{"formula": "EuLu2O4", "sg": "Pnma", "experimental value": "saturation moment per atom 1 μB (powder, in a saturating field, 1.8 K, SQUID magnetization to 5 T)", "xc": "r2SCAN", "remark": "the magnetic order is undecided", "highest magnetic moment on any atom [Bohr magnetons]": 6.72, "magnetisation μ_0M [T]": 0.00, "magnetic energy difference ΔE = E_other − E_FM (lowest-energy other order) [meV per magnetic atom]": 0.0}
{"formula": "potassium chromite (KCrO₂)", "sg": "P6₃/mmc, no. 194", "xc": "r2SCAN+rVV10", "highest magnetic moment on any atom [Bohr magnetons]": 2.43, "magnetisation μ_0M [T]": 0.00, "magnetic energy difference ΔE = E_other − E_FM (lowest-energy other order) [meV per magnetic atom]": -15}
{"formula": "SrSm2FeS5", "sg": "I4/mcm", "xc": "r2SCAN", "remark": "4f moments left out; the magnetic order is undecided", "highest magnetic moment on any atom [Bohr magnetons]": 3.22, "magnetisation μ_0M [T]": 0.23, "magnitude of the spin polarisation P at the Fermi energy [%]": 100, "magnetic energy difference ΔE = E_other − E_FM (lowest-energy other order) [meV per magnetic atom]": -2}
{"formula": "cerium tetraboride (CeB₄)", "sg": "P4/mbm, no. 127", "xc": "r2SCAN", "highest magnetic moment on any atom [Bohr magnetons]": 0.22, "magnetisation μ_0M [T]": 0.06, "magnitude of the spin polarisation P at the Fermi energy [%]": 30}
{"formula": "Nd₃CuGe₃", "sg": "C2/m, no. 12", "xc": "r2SCAN", "remark": "4f moments left out", "highest magnetic moment on any atom [Bohr magnetons]": 0.13, "magnetisation μ_0M [T]": 0.00, "magnitude of the spin polarisation P at the Fermi energy [%]": 0.00, "magnetic energy difference ΔE = E_other − E_FM (lowest-energy other order) [meV per magnetic atom]": -11}
{"formula": "Fe₄CoGa", "sg": "P4/mmm, no. 123", "xc": "r2SCAN", "highest magnetic moment on any atom [Bohr magnetons]": 2.92, "magnetisation μ_0M [T]": 1.99, "magnitude of the spin polarisation P at the Fermi energy [%]": 43, "magnetic energy difference ΔE = E_other − E_FM (lowest-energy other order) [meV per magnetic atom]": 8}
{"formula": "Sr₂Pr₂NiCrO₈", "sg": "Amm2, no. 38", "xc": "r2SCAN+rVV10", "remark": "4f moments left out; the magnetic order is undecided", "highest magnetic moment on any atom [Bohr magnetons]": 1.66, "magnetisation μ_0M [T]": 0.26}
{"formula": "Tc₃Ni₇", "sg": "C2/m, no. 12", "xc": "r2SCAN", "highest magnetic moment on any atom [Bohr magnetons]": 1.15, "magnetisation μ_0M [T]": 0.00, "magnitude of the spin polarisation P at the Fermi energy [%]": 0.00, "magnetic energy difference ΔE = E_other − E_FM (lowest-energy other order) [meV per magnetic atom]": -24}
{"formula": "Na₃₂Mn₇HfO₃₂", "sg": "P1, no. 1", "xc": "r2SCAN+U", "remark": "the magnetic order is undecided", "highest magnetic moment on any atom [Bohr magnetons]": 2.39, "magnetisation μ_0M [T]": 0.25, "magnetic energy difference ΔE = E_other − E_FM (lowest-energy other order) [meV per magnetic atom]": 0.0}
{"formula": "Sc₂In", "sg": "P6₃/mmc, no. 194", "xc": "r2SCAN", "remark": "the magnetic order is undecided", "highest magnetic moment on any atom [Bohr magnetons]": 0.42, "magnetisation μ_0M [T]": 0.16, "magnitude of the spin polarisation P at the Fermi energy [%]": 81, "magnetic energy difference ΔE = E_other − E_FM (lowest-energy other order) [meV per magnetic atom]": 1}
{"formula": "Sc₅O", "sg": "C2/c, no. 15", "xc": "r2SCAN", "remark": "the magnetic order is undecided", "highest magnetic moment on any atom [Bohr magnetons]": 0.08, "magnetisation μ_0M [T]": 0.08, "magnitude of the spin polarisation P at the Fermi energy [%]": 4}
{"formula": "CaNi₅", "sg": "P6/mmm, no. 191", "xc": "r2SCAN", "highest magnetic moment on any atom [Bohr magnetons]": 0.62, "magnetisation μ_0M [T]": 0.38, "magnitude of the spin polarisation P at the Fermi energy [%]": 69, "magnetic energy difference ΔE = E_other − E_FM (lowest-energy other order) [meV per magnetic atom]": 30}
{"formula": "CdPuO₄", "sg": "Cmmm, no. 65", "xc": "r2SCAN", "highest magnetic moment on any atom [Bohr magnetons]": 1.94, "magnetisation μ_0M [T]": 0.00, "magnetic energy difference ΔE = E_other − E_FM (lowest-energy other order) [meV per magnetic atom]": -2}
{"formula": "UWC₂", "sg": "Pnma, no. 62", "xc": "r2SCAN", "highest magnetic moment on any atom [Bohr magnetons]": 1.01, "magnetisation μ_0M [T]": 0.00, "magnitude of the spin polarisation P at the Fermi energy [%]": 0.00, "magnetic energy difference ΔE = E_other − E_FM (lowest-energy other order) [meV per magnetic atom]": -6}
{"formula": "Cr3Ir5", "sg": "Amm2", "xc": "r2SCAN", "highest magnetic moment on any atom [Bohr magnetons]": 2.55, "magnetisation μ_0M [T]": 0.12, "magnitude of the spin polarisation P at the Fermi energy [%]": 2}
{"formula": "Ba7Ca2Mn3Nb2O20", "sg": "R-3m", "xc": "r2SCAN+U", "highest magnetic moment on any atom [Bohr magnetons]": 2.57, "magnetisation μ_0M [T]": 0.00, "magnetic energy difference ΔE = E_other − E_FM (lowest-energy other order) [meV per magnetic atom]": -17}
{"formula": "GdMnB4", "sg": "Pbam", "xc": "r2SCAN", "remark": "the magnetic order is undecided", "highest magnetic moment on any atom [Bohr magnetons]": 6.99, "magnetisation μ_0M [T]": 1.00, "magnitude of the spin polarisation P at the Fermi energy [%]": 26, "magnetic energy difference ΔE = E_other − E_FM (lowest-energy other order) [meV per magnetic atom]": -56}
{"formula": "Nb₂Co₃Si Laves phase", "xc": "r2SCAN", "remark": "the magnetic order is undecided", "highest magnetic moment on any atom [Bohr magnetons]": 0.64, "magnetisation μ_0M [T]": 0.00, "magnitude of the spin polarisation P at the Fermi energy [%]": 0.00, "magnetic energy difference ΔE = E_other − E_FM (lowest-energy other order) [meV per magnetic atom]": -3}
{"formula": "TaMn3Ni12", "sg": "P4/mmm", "xc": "r2SCAN", "remark": "the magnetic order is undecided", "highest magnetic moment on any atom [Bohr magnetons]": 3.64, "magnetisation μ_0M [T]": 1.05, "magnitude of the spin polarisation P at the Fermi energy [%]": 9, "magnetic energy difference ΔE = E_other − E_FM (lowest-energy other order) [meV per magnetic atom]": 0.0}
{"formula": "Sc₇Cu₂Te₂", "sg": "Imm2, no. 44", "xc": "r2SCAN+rVV10", "remark": "the magnetic order is undecided", "highest magnetic moment on any atom [Bohr magnetons]": 0.18, "magnetisation μ_0M [T]": 0.09, "magnitude of the spin polarisation P at the Fermi energy [%]": 18, "magnetic energy difference ΔE = E_other − E_FM (lowest-energy other order) [meV per magnetic atom]": 1}
{"formula": "PdSbO₄", "sg": "I4₁md, no. 109", "xc": "r2SCAN", "highest magnetic moment on any atom [Bohr magnetons]": 0.66, "magnetisation μ_0M [T]": 0.17, "magnitude of the spin polarisation P at the Fermi energy [%]": 99, "magnetic energy difference ΔE = E_other − E_FM (lowest-energy other order) [meV per magnetic atom]": 13}
{"formula": "Bi₁₆Sn₁₅WO₅₆", "sg": "P1̄, no. 2", "xc": "r2SCAN", "remark": "the magnetic order is undecided", "highest magnetic moment on any atom [Bohr magnetons]": 0.81, "magnetisation μ_0M [T]": 0.02}
{"formula": "rutile cobalt(II) fluoride", "experimental value": "ordered moment 2.57 μB (rutile, powder, for Co, neutron diffraction)", "xc": "r2SCAN+U", "highest magnetic moment on any atom [Bohr magnetons]": 2.64, "magnetisation μ_0M [T]": 0.00, "magnetic energy difference ΔE = E_other − E_FM (lowest-energy other order) [meV per magnetic atom]": -12}
{"formula": "Ba7PbLa16Cu4Pt4O40", "sg": "P1", "xc": "r2SCAN+U", "remark": "the magnetic order is undecided", "highest magnetic moment on any atom [Bohr magnetons]": 0.63, "magnetisation μ_0M [T]": 0.04, "magnetic energy difference ΔE = E_other − E_FM (lowest-energy other order) [meV per magnetic atom]": 0.0}
{"formula": "NiGeO₂", "sg": "P2₁, no. 4", "xc": "r2SCAN+U", "highest magnetic moment on any atom [Bohr magnetons]": 1.54, "magnetisation μ_0M [T]": 0.00, "magnetic energy difference ΔE = E_other − E_FM (lowest-energy other order) [meV per magnetic atom]": -33}
{"formula": "Mg₆FeO₈", "sg": "Fm3̄m, no. 225", "xc": "r2SCAN+U", "highest magnetic moment on any atom [Bohr magnetons]": 1.89, "magnetisation μ_0M [T]": 0.00, "magnetic energy difference ΔE = E_other − E_FM (lowest-energy other order) [meV per magnetic atom]": -1.2}
{"formula": "BaCrN2", "sg": "P4/nmm", "xc": "r2SCAN", "remark": "the magnetic order is undecided", "highest magnetic moment on any atom [Bohr magnetons]": 1.64, "magnetisation μ_0M [T]": 0.39, "magnitude of the spin polarisation P at the Fermi energy [%]": 100, "magnetic energy difference ΔE = E_other − E_FM (lowest-energy other order) [meV per magnetic atom]": 0.0}
{"formula": "CeScSb", "sg": "I4/mmm, no. 139", "xc": "r2SCAN+rVV10", "highest magnetic moment on any atom [Bohr magnetons]": 1.39, "magnetisation μ_0M [T]": 0.40, "magnitude of the spin polarisation P at the Fermi energy [%]": 59, "magnetic energy difference ΔE = E_other − E_FM (lowest-energy other order) [meV per magnetic atom]": 37}
{"formula": "Pb16CrZr15O48", "sg": "P1", "xc": "r2SCAN", "remark": "the magnetic order is undecided", "highest magnetic moment on any atom [Bohr magnetons]": 1.62, "magnetisation μ_0M [T]": 0.02, "magnetic energy difference ΔE = E_other − E_FM (lowest-energy other order) [meV per magnetic atom]": 0.0}
{"formula": "hexagonal gadolinium indate", "xc": "r2SCAN", "remark": "the magnetic order is undecided", "highest magnetic moment on any atom [Bohr magnetons]": 6.88, "magnetisation μ_0M [T]": 0.38, "magnetic energy difference ΔE = E_other − E_FM (lowest-energy other order) [meV per magnetic atom]": -3}
{"formula": "FeSn₃", "sg": "Cmce, no. 64", "xc": "r2SCAN", "highest magnetic moment on any atom [Bohr magnetons]": 2.48, "magnetisation μ_0M [T]": 0.29, "magnitude of the spin polarisation P at the Fermi energy [%]": 7, "magnetic energy difference ΔE = E_other − E_FM (lowest-energy other order) [meV per magnetic atom]": 5}
{"formula": "FeCo₇", "sg": "Im3̄m, no. 229", "xc": "r2SCAN", "highest magnetic moment on any atom [Bohr magnetons]": 3.00, "magnetisation μ_0M [T]": 2.15, "magnitude of the spin polarisation P at the Fermi energy [%]": 69, "magnetic energy difference ΔE = E_other − E_FM (lowest-energy other order) [meV per magnetic atom]": 187}